According to rVV10, pyrite-type PtN2 has a computed max. energy gap near EF of 1.543 eV and a computed electronic gap between occupied and empty levels of 1.543 eV.
According to DFT (PBEsol), In substituting for Fe in Ba3CaFe2O9 in P-3m1 (1 in 4) (remark: doubtful: the moment doesn't fit the electron count, so bands are partly filled on this k-mesh) has a computed max. energy gap near EF of 0.411 eV and a computed electronic gap between occupied and empty levels of 0.000 eV.
According to HSE06+D3(BJ), AgNCO in No. 63 has a computed max. energy gap near EF of 3.491 eV and a computed electronic gap between occupied and empty levels of 3.491 eV. As measured, AgNCO (Cmcm) has an optical gap of 4.0 eV (optical).
At the r2SCAN meta-GGA level, a neutral Te-on-Hg antisite defect (Te(Hg)) (next to 4 Se) in Hg3MgSe2Te2 in No. 25 (32-site supercell) shows a computed max. energy gap near EF of 0.438 eV and a computed electronic gap between occupied and empty levels of 0.438 eV.